Calculated properties

At the hybrid DFT (HSE06) level, a (001)-oriented sodium copper trifluoride surface [No. 62] (10.7 Å film) shows a valence band maximum below the vacuum level of 8.05 eV.
At the r2SCAN+D3(BJ) level, Sc6PtP2Se3 [P-1] shows a density of states within about 0.4 eV of the Fermi energy of 0.469 states/eV per atom.
At the DFT (r2SCAN) level, a (100)-oriented SnTa8 surface [No. 139] (9.8 Å film) shows a density of states within about 0.2 eV of the Fermi energy of 1.004 states/eV per atom.
At the BEEF-vdW level, magnesium telluride [No. 216] shows a computed maximum bandgap in the neighbourhood of the Fermi energy of 2.550 eV and a computed energy gap between occupied and unoccupied states of 2.550 eV. Experimentally, it has a band gap of 3.6 eV.
According to DFT (PBEsol), a substitutional copper impurity at the tin site (Cu_Sn) (4-fold site) in Sn2CdMg3O6 [No. 6] (1 in 4) has a net spin magnetization integrated over the cell of 1 μ_B and a max. atomic spin moment ms of 0.516 μ_B.
According to DFT (r2SCAN), a substitutional iron impurity at the manganese site (Fe_Mn) in TiMnNa2S4 [No. 10] (1 in 4) has a substitution energy of 1.29 eV.
At the HSEsol level, a neutral missing titanium atom (v_Ti) in a sheet of Sn2Ti2ZrSe10 (30-atom cell) (remark: doubtful: the moment doesn't fit the electron count, so bands are partly filled on this k-mesh) shows a computed maximum bandgap in the neighbourhood of the Fermi energy of 0.459 eV, a computed energy gap between occupied and unoccupied states of 0.000 eV, a net spin magnetization integrated over the cell of 1 μ_B and a max. atomic spin moment ms of 0.297 μ_B.
According to DFT (r2SCAN), CoV [No. 221] has an atomic volume of 12.1 Å3/atom.